Simulation summary

AuSbSn<sub>2</sub>O<sub>6</sub> (Pmm2) by PBE => lattice constant a 4.006 Å, lattice constant b 8.498 Å, lattice constant c 4.102 Å, density 7.755 g/cm³, mean distance to the nearest neighbour 2.111 Å
GaAlO<sub>3</sub> (R3c), (0001) biaxial strain, ε = -1.2% by PBEsol => lattice constant a 4.832 Å, lattice constant c 13.30 Å, density 5.361 g/cm³, mean distance to the nearest neighbour 1.872 Å, shortest distance from O to its first shell of neighbours 1.865 Å, longest distance from O to its first shell of neighbours 2.083 Å
LaNdB<sub>8</sub>C<sub>4</sub> (I4/mmm) by LDA (remark: not the ground state) => lattice constant a 5.844 Å, lattice constant c 7.370 Å, density 5.511 g/cm³, mean distance to the nearest neighbour 1.748 Å
W<sub>5</sub>Ge<sub>3</sub> (P6<sub>3</sub>/mcm), (0001) biaxial strain, ε = +2.25% by PBEsol => lattice constant a 7.530 Å, lattice constant c 5.059 Å, density 15.20 g/cm³, mean distance to the nearest neighbour 2.572 Å, shortest distance from W to its first shell of neighbours 2.529 Å, longest distance from W to its first shell of neighbours 3.265 Å
GeBr<sub>4</sub> (P2<sub>1</sub>/c), 1 GPa by r²SCAN+D3(BJ) => lattice constant a 9.790 Å, lattice constant b 6.556 Å, lattice constant c 9.885 Å, density 4.195 g/cm³, mean distance to the nearest neighbour 2.277 Å, shortest distance from Br to its first shell of neighbours 2.275 Å; vs measured: GeBr4 (P21/c): a = 10.183, b = 6.779, c = 10.292 Å (single crystal, 93 K, single-crystal X-ray diffraction, on the paper's own axes)
monoclinic HfO<sub>2</sub>, (001) biaxial strain, ε = -1.5% by PBEsol => lattice constant a 5.023 Å, lattice constant b 5.097 Å, lattice constant c 5.337 Å, density 10.37 g/cm³, mean distance to the nearest neighbour 2.051 Å, shortest distance from Hf to its first shell of neighbours 2.016 Å; vs measured: HfO2 (P21/c): a = 5.117, b = 5.175, c = 5.291 Å (on the paper's own axes); unstrained HfO2 (monoclinic, baddeleyite type, P21/c): density 10.108 g/cm³ (298 K, X-ray density)
Ta<sub>6</sub>NbC<sub>7</sub> (R-3m), 6 GPa by PBEsol => lattice constant a 3.125 Å, lattice constant c 53.57 Å, density 13.88 g/cm³, mean distance to the nearest neighbour 2.207 Å, shortest distance from Nb to its first shell of neighbours 2.217 Å, longest distance from Nb to its first shell of neighbours 2.217 Å
scheelite-type AgTcO<sub>4</sub>, +2% uniaxial strain parallel to [001] by r2SCAN => lattice constant a 5.249 Å, lattice constant c 11.82 Å, density 5.500 g/cm³, mean distance to the nearest neighbour 1.861 Å, shortest distance from Ag to its first shell of neighbours 2.536 Å, longest distance from Ag to its first shell of neighbours 2.545 Å; vs measured: unstrained AgTcO4 (I41/a): a = 5.303, c = 11.81 Å (100 K, diffraction)
Fe<sub>2</sub>CoPt (Pmm2), (001) biaxial strain, ε = -0.8% by PBE => lattice constant a 2.777 Å, lattice constant b 5.657 Å, lattice constant c 9.692 Å, density 11.97 g/cm³, mean distance to the nearest neighbour 2.477 Å, shortest distance from Co to its first shell of neighbours 2.408 Å
ordered Co<sub>2</sub>Hf<sub>0.5</sub>Zr<sub>0.5</sub>Si<sub>2</sub> (Cmmm) by PBE => lattice constant a 5.283 Å, lattice constant b 9.637 Å, lattice constant c 5.282 Å, density 7.629 g/cm³, mean distance to the nearest neighbour 2.370 Å
NbZr2O6 (Immm) by PBE => lattice constant a 3.596 Å, lattice constant b 5.063 Å, lattice constant c 10.80 Å, density 6.271 g/cm³, mean distance to the nearest neighbour 2.185 Å, shortest distance from O to its first shell of neighbours 2.178 Å
ordered Nb<sub>0.8</sub>Ta<sub>0.2</sub>N (P-6m2) by PBEsol => lattice constant a 2.932 Å, lattice constant c 14.30 Å, density 9.710 g/cm³, mean distance to the nearest neighbour 2.214 Å, shortest distance from N to its first shell of neighbours 2.213 Å, longest distance from N to its first shell of neighbours 2.222 Å